Calculated properties

formula	symmetry	system	theory	remark	result	experimental value
α-Ga<sub>2</sub>O<sub>3</sub>	R-3c	-	HSE06@PBE	-	computed widest DOS gap near the Fermi level E<sub>F</sub> 4.404 eV; computed energy gap between occupied and unoccupied states 4.404 eV	band gap 5.1 eV (α, corundum)
orthorhombic HfVO<sub>4</sub>	F222	-	GGA-PBE	-	magnetization M 0.17 μB/atom	-
Hg	-	(001) film, about 8 Å thick, with In for the outermost Hg	r2SCAN meta-GGA	doubtful	DOS near E<sub>F</sub> (about ±0.2 eV) 0.528 states/eV per atom	-
orthorhombic ordered Sc<sub>0.5</sub>Ga<sub>0.5</sub>N(100) surface	Pmn2<sub>1</sub>	6.7 Å slab	PET-OMAD-S+D3(BJ) (machine-learned potential)	-	E<sub>surf</sub> 1.88 J/m^2	-
monoclinic ordered Hf<sub>0.5</sub>Zr<sub>0.5</sub>N(010) surface	C2/m	6.5 Å slab	PET-OMAD-S (machine-learned potential)	-	E<sub>surf</sub> 2.84 J/m^2	-
rhombohedral RbO<sub>3</sub>Cl	R3m	-	LAK	-	computed bandgap energy 5.87 eV	-
β-brass (CuZn)	Pm-3m	-	PW91	-	volume 12.6 Å^3/atom	volume 12.77 Å³/atom (diffraction)
AuCuSn2	P-6m2	-	GGA-PBEsol	-	elastic constant C<sub>33</sub> 169.9 GPa; elastic constant C<sub>44</sub> 42.56 GPa; VRH Poisson's ratio 0.352; speed of sound (longitudinal, polycrystalline) 3.612 km s⁻¹; transverse elastic wave velocity in the polycrystal 1.726 km s⁻¹; Debye temperature (elastic) 211.7 K	-
orthorhombic PdNiSi<sub>2</sub>(010) surface	Pmn2<sub>1</sub>	10.7 Å slab	GGA-PBE	-	DOS near E<sub>F</sub> (about ±0.2 eV) 0.358 states/eV per atom	-
MoAsBr	-	S-for-Br substitution (SBr) in a sheet, 1-in-12 replacement	DFT-LDA	-	computed widest DOS gap near the Fermi level E<sub>F</sub> 0.681 eV; computed energy gap between occupied and unoccupied states 0.000 eV	-
monoclinic ordered Mg<sub>0.8</sub>Zn<sub>0.2</sub>O(100) surface	C2/m	4.3 Å slab	GGA-PBEsol	-	E<sub>vac</sub> − E<sub>CBM</sub> 3.84 eV	-
trigonal Hf<sub>2</sub>TiNb<sub>3</sub>N<sub>6</sub>	P3m1	-	GGA-PBE	-	length of lattice vector a 3.032 Å; c-axis length 16.42 Å	-
Au2SiPSb	Amm2	-	DFT-LDA	-	DOS near E<sub>F</sub> (about ±0.4 eV) 0.389 states/eV per atom	-
ZrTiO4	I-4m2	(100) surface, 5.9 Å film	GGA-PBE	-	E<sub>vac</sub> − E<sub>CBM</sub> 4.06 eV	-
rhombohedral ScGa<sub>3</sub>O<sub>6</sub>	R3	-	WC	-	volume 10.4 Å^3/atom	-
brookite (TiO<sub>2</sub>)	-	(010) slab, 9.3 Å slab	DFT-LDA	-	computed E<sub>g</sub>^dir 2.561 eV	bulk TiO2 (brookite, Pbca): band gap 3.2 eV